Computed values

- monoclinic EuKPSe4 in P21/m: rev-vdW-DF2 volume 28.4 Å³ per atom; vs expt.: volume = 29.30 Å³/atom (173 K, diffraction)
- hexagonal SnIrZr in P-62c: r2SCAN+D3 volume 18.9 Å³ per atom; vs expt.: SnIrZr (P-62m): volume = 18.88 Å³/atom (diffraction)